Computed values

When NbPt2 (space group I4/mmm, no. 139) is calculated with PET-MAD-S 1.6 (machine-learned potential), the volume is 16.3 A^3/atom. When NbPt2 (Immm) is measured, the volume is 15.60 Å³/atom (diffraction). We ran r²SCAN on rock-salt strontium oxide (space group Fm-3m, no. 225) (-0.5% uniaxial strain along [110]) and found that its lowest optical-branch frequency at the BZ center (negative for an imaginary mode) is 214.2 cm⁻¹.